C6H6N4O3Pb (P21/c): theory against experiment

Volume: calculated: r2SCAN+rVV10 10.14 Å³/atom | measured: 10.72 Å³/atom (298 K, diffraction)